compound & symmetry & case & theory & calculated direct band gap [eV] & experiment \\
\hline
InGa2N3 & P3m1 & - & HSE06@PBE & 1.547 & - \\
HfCs2S3 & P21/m & -2.25% uniaxial strain along [001], other dimensions held & PBE & 1.524 & - \\
ZrGeO4 & Cmmm & - & PBE & 1.298 & - \\
rosiaite-type PbSb2O6 & - & at 4.5 GPa & r2SCAN & 2.852 & - \\
TaGaSr2O6 & I4/m & -3% uniaxial strain along [001], other dimensions held & PBE & 4.172 & - \\
La2ScLuO6 & Pm & +1% uniaxial strain along [001] & HSE06 & 5.281 & - \\
carobbiite (KF) & - & +2.4% biaxial strain in the (001) plane & GW (G0W0 from LDA) & 9.957 & unstrained KF (Fm-3m): band gap 10.8 eV \\
ZnMg2O3 & P-3m1 & -1% uniaxial strain along [0001] & GW (G0W0 from PBE) & 5.199 & - \\
GeBiSbS4 & R3m & +2% biaxial strain in the (0001) plane, other dimensions held & rev-vdW-DF2 & 0.278 & - \\
In3AlO6 & R3 & on the lattice of ScIn3O6 & LDA & 1.519 & - \\
Al2O3 & R3m & - & PBE0@PBE & 6.391 & Al2O3 (α, R-3c): band gap 8.8 eV (direct) \\
ZnTe & - & +1% biaxial strain in the (001) plane & GW (G0W0 from PBEsol) & 2.128 & unstrained ZnTe (F-43m): band gap 2.39 eV (2 K) \\
zinc-blende AlAs & F-43m & - & LDA & 1.990 & smallest direct gap 3.14 eV (zincblende, 300 K, transmission) \\
GaAlSb2 & P3m1 & +0.5% uniaxial strain along [1-100] & HSE06@PBE & 0.786 & - \\
Sc2S2Se & I-4m2 & - & GW (G0W0 from PBE) & 1.651 & - \\
PtSn2ZrSe8 & C2/m & - & PBE0 & 1.400 & - \\